Calculated properties

formula  space group  system  functional  remark  result  measured
spinel Sc2MnS4  -  -  HSE06 hybrid DFT  -  computed smallest direct band-gap energy Eg,dir 2.36 eV  -
BPH4  Pmn2_1  -  r2SCAN+rVV10  -  volume per atom 10.3 Å^3/atom  -
Sm2SbSi6N11  P4bm  -  r2SCAN meta-GGA  -  ΔEf -1.20 eV per atom  -
B2OS2  R3m  -  rev-vdW-DF2  -  ΔEf -1.11 eV per atom  -
BeZn8As6  P21  -  r2SCANh  -  volume per atom 18.7 Å^3/atom  -
VAl2O5  C2/c  -  r2SCAN meta-GGA  -  ΔEf -3.03 eV per atom  -
Ca2Sb  I4/mmm  -  r2SCAN meta-GGA  -  ΔEf -1.06 eV per atom  -
Cd3Ag (001)  Pmmn  -  r2SCAN meta-GGA  -  surface energy 0.60 J m-2  -
Na2Li2Ca8BiSb3O4  Pmmm  (110) surface  r2SCAN+rVV10  may be polar  surface energy 1.07 J m-2  -
Hf3GeO8  I-42m  -  r2SCAN meta-GGA  -  magnetization M 0.00 Bohr magnetons per atom  -
Zr8Pb3Ca5O24  Pmc2_1  -  r2SCAN meta-GGA  -  MFP below which phonons contribute 50% of κ_lat at 300 K (r²SCAN, BTE) 2.2 nm; r2SCAN-BTE orientationally averaged lattice thermal conductivity at 300 K in the isotopically pure limit 1.37 W/m-K; Γ_4ph/Γ_total of heat-carrying phonons at 300 K (r2SCAN, BTE) 20.7 %  -
SnRhSbO6  P4_2nm  -  r2SCAN meta-GGA  -  ΔEf -1.49 eV per atom  -
Sc2SbTe  P4/mmm  -  r2SCAN+rVV10  -  volume per atom 25.1 Å^3/atom  -
Hf2Ni  I4/mcm  -  r2SCAN meta-GGA  -  magnetization M 0.00 Bohr magnetons per atom  -
PdTi3O7  P21/m  -  HSE06 hybrid DFT  -  volume per atom 13.6 Å^3/atom  -
Ta3Ti2Mg4N9  P-3m1  -  r2SCAN meta-GGA  -  density ρ 7.84 g/cm³; formation energy with respect to competing phases 68 meV atom⁻¹; cohesive energy per atom 6.03 eV per atom; density of states at the Fermi energy 0.26 per eV per atom  -
half-Heusler NiTiSi  -  -  r2SCAN meta-GGA  -  density ρ 5.26 g/cm³; formation energy with respect to competing phases 47 meV atom⁻¹; cohesive energy per atom 5.49 eV per atom  -
trititanium pentaoxide (Ti3O5)  Cc  -  r2SCAN+U, with HSE06's ε∞  -  ε(0) 23.9  -
NbFeSb  F-43m  -  Boltzmann equation in r2SCAN  -  proportion of κL due to wave-like phonon tunnelling at 300 K (Boltzmann equation, r2SCAN) 0.44 %; lattice thermal conductivity anisotropy ratio κ_max/κ_min at 300 K (BTE, r2SCAN) 1.00; lattice thermal conductivity along the least conductive direction at 300 K (BTE, r2SCAN) 30.50 W/m-K; average phonon linewidth-to-frequency ratio at 300 K from the Boltzmann transport equation with r2SCAN 0.48 %; lattice thermal conductivity (κxx + κyy + κzz)/3 at 300 K (r2SCAN, BTE) 30.50 W/m-K  thermal conductivity 17 W/(m K) (polycrystal, 295 K)
In6Ag6La  P4/nbm  -  r2SCAN meta-GGA  -  ΔEf -0.14 eV per atom  -
CuCsTe2SeS  P2_12_12_1  -  r2SCAN meta-GGA  -  modulus of rigidity 6 GPa; elastic modulus (E) 16 GPa  -
Ti2NiO5  C2/c  -  r2SCAN meta-GGA  -  largest site-resolved magnetic moment 1.63 Bohr magnetons; μ0M 0.00 T; energy of the lowest non-ferromagnetic order relative to the ferromagnetic state -4 meV per magnetic atom  -
AlZnSiN3  Cm  temperature: 300, grain: 20  Boltzmann equation in the hybrid HSE06  -  direction-averaged lattice thermal conductivity κ_lat at 300 K from the HSE06 phonon BTE 67.27 W/m-K; lattice thermal conductivity along the least conductive direction at 300 K (BTE, HSE06) 57.62 W/m-K; highest-to-lowest directional ratio of lattice thermal conductivity κl at 300 K obtained by solving the BTE with HSE06 1.43; mode-averaged relative phonon linewidth ⟨Γ/ω⟩ (HSE06 + BTE, 300 K) 0.46 %; coherence (tunnelling) conductivity normalised to total κL at 300 K (HSE06 + BTE) 0.13 %; isotropically averaged κph for 20 nm grains at 300 K at the HSE06 level 10.6 W/m-K  -
lithium monophosphide (LiP)  P3_221  -  r2SCAN+D4  -  volume per atom 16.0 Å^3/atom  LiP (P21/c): volume 15.58 Å³/atom (diffraction)